DFT results

DFT (PBE) predicts that ReWSe4 in P-6m2 has an average DOS within approximately ±0.2 eV of the Fermi level of 0.560 states/eV per atom, a spin polarization around the Fermi energy of 10.77 % and a largest local magnetic moment (spin contribution) of 0.277 μ_B.

DFT (PBE) gives alpha-GeTe ((0001) plane strained biaxially by -2.4%) a mean atomic volume of 27.2 Å3/atom. In the lab, unstrained GeTe (Fm-3m) shows a volume of 27.16 Å³/atom (diffraction).

PBEsol+D3 gives SnGeSi2O8 in Cmm2 a harmonic average of the effective mass of holes over crystal directions of 1.381 m_0.

PET-OMat-S (machine-learned potential) gives wurtzite GaN in P63mc ((0001) plane strained biaxially by -2%) a strain-induced change in total energy of 12.40 meV atom⁻¹ and a mean in-plane normal stress in the tension-positive convention of -8.669 GPa.